Calculated properties

According to r²SCAN+rVV10, NaS2O3 (space group C2) has a net magnetic moment μ of 0.00 μB per atom.
According to r²SCAN, of the electrons alone, at long wavelengths, CaGeP2S6 (space group P2_1) has an optical anisotropy Δn of 0.211 and a refractive index of 2.484.
At the r²SCAN+rVV10 level, Zr2RhIrBi2 (space group P-4m2) shows a calculated density of 11.33 g/cm^3, a ΔE vs. competing phases of 0 meV/atom and a cohesive energy per atom of 5.89 eV per atom.
At the DFT (r2SCAN) level, ZnNaAs (space group P4/nmm) shows a theoretical energy band gap of 0.92 eV.
According to r²SCAN+rVV10, SnMnCs2Cl6 (space group P4/mbm) has a maximum local magnetic moment of 4.39 μ_B, a saturation magnetization of 0.00 T and an energy by which FM order is favored over the best competing order of -34 meV per magnetic atom.
At the DFT (r2SCAN) level, AlBr2O4(ClO2) (space group P1) shows a net magnetic moment μ of 0.00 μB per atom.
According to r²SCAN+rVV10, Pb3S2I2 (space group R-3m) has a ΔHf of -0.68 eV per atom.
At the DFT (r2SCAN) level, RbReO4 (space group I41/amd) shows a theoretical energy band gap of 4.67 eV.
At the DFT-PBE level, BaPt3B2 (space group P6/mmm) shows a theoretical energy band gap of 0.00 eV.
According to r²SCAN, from the Fermi surface, Co2NbYGe2Si2 (space group Pmma) has a mean plasma energy ħω_p of 3.47 eV.
At the r²SCAN+rVV10 level, Co3Mg2Li3O8 (space group R-3m) shows a ΔHf of -2.10 eV per atom.
According to DFT (r2SCAN), Ga2CsF7 (space group P4/mmm) (remark: without LO-TO splitting) has a highest-frequency Γ mode without LO–TO splitting of 627 cm-1.
According to DFT (r2SCAN), SnSbTe (space group P4/nmm) has a ΔE vs. competing phases of 44 meV/atom and a N(EF) of 0.17 per eV per atom.
At the r²SCAN+rVV10 level, thortveitite-type indium disilicate shows an atomic volume of 11.9 A^3/atom. In experiments on it, the volume is 11.89 Å³/atom (300 K, diffraction).
At the DFT (r2SCAN) level, SnIr2Nb2Sb (space group P-4m2) shows a net magnetic moment μ of 0.15 μB per atom.
According to DFT (r2SCAN), SrInGa (space group Pnma) has a ΔHf of -0.56 eV per atom.
At the HSE06+D3 level, alpha-iodic acid shows a ΔHf of -0.42 eV per atom. Experiment gives HIO3 (P212121) a formation enthalpy of -56.77 kcal/mol (298 K).
At the DFT (r2SCAN) level, AlCu2Ba (space group R-3m) shows a calculated density of 5.27 g/cm^3, a ΔE vs. competing phases of -19 meV/atom, a cohesive energy per atom of 3.58 eV per atom and a N(EF) of 0.47 per eV per atom.
According to DFT (r2SCAN), Ba2AgO3 (space group Immm) has a calculated density of 6.55 g/cm^3, a ΔE vs. competing phases of -46 meV/atom, a cohesive energy per atom of 4.62 eV per atom and a N(EF) of 0.10 per eV per atom.
At the DFT-PBEsol level, CuNaH3 (space group Pm-3m) shows a ΔHf of -0.08 eV per atom.
According to r²SCAN+rVV10, KTeSe (space group C2/c) has a ΔHf of -0.67 eV per atom.
According to phonons alone in r²SCAN, at 300 K, gamma-CuTi (space group P4/nmm) has an electron mean free path λ at 300 K (r2SCAN) of 6.4 nm.
At the r²SCAN+rVV10 level, cubic rubidium hexabromostannate shows a ΔHf of -1.40 eV per atom.
According to r²SCAN+rVV10, Na2GeO3 (sodium germanate) (space group Ama2) has a ΔHf of -1.82 eV per atom.
At the hybrid DFT (HSE06) level, CaMg5P4 (space group P-3m1) shows a net magnetic moment μ of 0.00 μB per atom.
At the r²SCAN+D4 level, AgNO3·H2O (space group C2) shows an atomic volume of 10.8 A^3/atom.
According to DFT (r2SCAN), YSiB3O8 (space group P2_12_12_1) has a net magnetic moment μ of 0.00 μB per atom.
At the r²SCAN+rVV10 level, Mn3As2 (space group P-3m1) shows a calculated density of 5.72 g/cm^3, a ΔE vs. competing phases of 11 meV/atom and a cohesive energy per atom of 3.70 eV per atom.
At the DFT (r2SCAN) level, Zr5Co3Cu (space group I4mm) shows an atomic volume of 17.5 A^3/atom.
According to the Bethe-Salpeter equation (on r²SCAN's bands), cotunnite-type CaH2 (space group Pnma) has an Eb^BSE (lowest singlet exciton) of 0.765 eV, an energy offset ΔE of the lowest optically bright exciton from the lowest singlet state of 0.000 meV, a splitting between the lowest singlet and the first non-dark singlet of 0.000 meV, a first bright exciton's total oscillator strength of 8.00 per nm³, a lowest bright exciton oscillator strength for optimally polarised light of 24.0 per nm³ and an exciton singlet–triplet splitting of 178.0 meV.
According to HSE06 with spin-orbit coupling, ordered SnSe0.5S0.5 (space group Pmc2_1) has a theoretical energy band gap of 0.84 eV.
According to r²SCAN+rVV10, CdBaCs2Sb2 (space group Pmc2_1) has an atomic volume of 39.0 A^3/atom.